| Crystal | Symmetry | System | Method | Result | expt. |
|---|---|---|---|---|---|
| Co2Sb3 | R-3c | - | v2-sregTM | calculated band gap 0.0 eV | - |
| AlZnCu2Sc4 (11-20) | R-3m | 9.3 Å thin film | r²SCAN | D(E) averaged from about 0.2 eV below to about 0.2 eV above EF 0.878 states/eV per atom | - |
| Lu2Si2O7 | C2/m | - | M06-SX | calculated largest eigenvalue gap in the neighborhood of the Fermi level 6.665 eV; calculated gap between the highest occupied and lowest unoccupied levels 6.665 eV | optical gap 7.15 eV (10 K, exciton peak in synchrotron VUV luminescence excitation) |
| TiGeN2O | Cc | - | TM | harmonic mean of the directional hole effective masses 1.885 m_e | - |
| CuIn5S4Se4 | P-42m | neutral Se-on-In antisite (next to 4 Se), 28-atom cell, from the pure elements | MACE-MPA-0 (machine-learned potential) | defect formation energy 2.5 eV | - |
| anatase-type zirconium dioxide (110) | I41/amd | 5.7 Å thin film | HSE06@PBE | electron affinity (EA) 2.1 eV | ZrO2 (phase not stated): electron affinity 2.5 eV |
| barium bismuth oxyborate (BaBiBO4) | C2/m | - | HSE03 | calculated minimum direct band gap 4.484 eV; harmonic mean of the directional hole effective masses 2.822 m_e | - |
| YSO (110) | Cmce | 7.7 Å thin film | SCAN+rVV10 | calculated band gap 2.4 eV | - |